First-principles data

When a two-dimensional crystal of HfSSe is calculated with r2SCAN (remark: doubtful), the electron affinity is 4.92 eV.

When a (100)-oriented surface of tetragonal Ga₄AlPAs₄ [I4̄m2, no. 119] (film 8.0 angstroms in thickness) is calculated with r²SCAN+rVV10, the electron affinity is 4.10 eV.

When a (101̄0)-oriented surface of hexagonal AcN [P6₃mc, no. 186] (film 11.0 angstroms in thickness) is calculated with r2SCAN, the electron affinity is 1.60 eV.

We ran LDA on a two-dimensional crystal of 2H-WTe₂ [P6₃/mmc, no. 194] (2 monolayers) and found that its electron affinity is 3.88 eV.

When a (110)-oriented surface of altaite (PbTe) (film 13.6 angstroms in thickness) is calculated with PBEsol, the electron affinity is 4.05 eV. As measured, PbTe (Fm-3m) has an electron affinity of 4.6 eV (photoemission).

We ran PBE+D3(BJ) on a two-dimensional crystal of rhombohedral BiSbSe₂Te [R3̄m, no. 166] (2 monolayers) and found that its electron affinity is 4.72 eV.

We ran BLYP on a thin (0001)-oriented layer of GaAlO₃ (roughly 9 Å in thickness, outermost Ga sites occupied by Bi) and found that its electron affinity is 1.03 eV.

When a (101̄0)-oriented surface of wurtzite ZnO [P6₃mc, no. 186] (film 11.2 angstroms in thickness) is calculated with HSE06@PBE, the electron affinity is 4.77 eV. Experimentally, it has an electron affinity of 4.6 eV ((10-10) face).